DFT results

TPSS predicts that ZrTiC₂ [Pmmn] has a calculated band gap of 0.00 eV.
DFT-PBEsol predicts that TaSbO₅ [P1] (P1-type order, 33% pairs of dissimilar atoms) has a calculated band gap of 1.99 eV.
DFT-r2SCAN predicts that SrZrO₃ [Cmcm] has a calculated band gap of 4.12 eV.
GW (G0W0 from LDA) gives rock-salt LiCl [Fm-3m] (+3% biaxial strain in the (111) plane) a calculated band gap of 8.78 eV. As measured, unstrained LiCl (rock salt, Fm-3m) has a band gap of 9.4 eV (mostly low-temperature values).
DFT-r2SCAN gives Sn₈Se₇Te [C2/m] (at the lattice parameters of Ge₈Se₇Te) a calculated band gap of 0.00 eV.
PBE0@PBE gives Cd₂SSe [P-4m2] (under +2.4% shear between [100] and [001]) a calculated band gap of 2.34 eV.
DFT-PBEsol predicts that sinoite (Si₂N₂O) (-1.2% uniaxial deformation along [100]) has a calculated band gap of 5.34 eV.
DFT-r2SCAN predicts that ZnRh₂O₄ [Fd-3m] has a calculated band gap of 1.35 eV. When ZnRh2O4 (Fd-3m) is measured, the band gap is 2.2 eV (spinel, approximate).
DFT-PBEsol gives KScTi2O6 [I-42m] (at 12 GPa) a calculated band gap of 2.20 eV.
r²SCAN+rVV10 gives BiMnO₃ [R3m] a calculated band gap of 0.00 eV. In the lab, BiMnO3 (monoclinic distorted perovskite, C2/c) shows a band gap of 0.9 eV (powder, soft X-ray emission and absorption).
rev-vdW-DF2 predicts that Cd₂Sc₂InGaO₈ [C2/m] has a calculated band gap of 1.73 eV.
DFT-PBE predicts that AgHF₂ [R-3m] has a calculated band gap of 1.70 eV.
r²SCAN+rVV10 predicts that WMo3S6Se2 [Cm] (at 4 GPa) has a calculated band gap of 0.68 eV.
GLLB-SC gives Y₂NF₂Br [P-6m2] (pressure: 4.5 GPa) a calculated band gap of 4.90 eV.
GW (G0W0 from PBE) predicts that LaScAl₂O₆ [P4/mmm] (pressure: 15 GPa) has a calculated band gap of 3.81 eV.
r²SCAN+D3(BJ) gives PaOBr₃ [C2/m] (under +2.4% shear between [100] and [010]) a calculated band gap of 2.07 eV.
DFT-PBE predicts that Ga₅AlN₆ [Cm] (+3% biaxial strain parallel to (001)) has a calculated band gap of 1.60 eV.
optB88-vdW gives ZrMoO₅ [I4mm] (pressure: 5 GPa) a calculated band gap of 0.88 eV.
rev-vdW-DF2 gives TaRu₂ [Fd-3m] a calculated band gap of 0.00 eV.
mBJ gives SiO2 [P6222] a calculated band gap of 8.42 eV. Experimentally, SiO2 (amorphous, fused silica) has a band gap of 8.7 eV.
DFT-PBE gives bcc Li (starting from a body-centered cubic lattice) a calculated band gap of 0.00 eV. Experiment gives it a band gap of 0 eV (bcc, a metal, no gap).
optB88-vdW gives HfSSe [P3m1] (+3% uniaxial deformation along [0001]) a calculated band gap of 0.76 eV.
MS2 gives IrMoO₅ [Pmma] (under +3.6% shear between [001] and [010]) a calculated band gap of 0.00 eV.
DFT-PBE predicts that PbSi₅Ge₆ [P3m1] (+2% uniaxial deformation along [0001]) has a calculated band gap of 0.00 eV.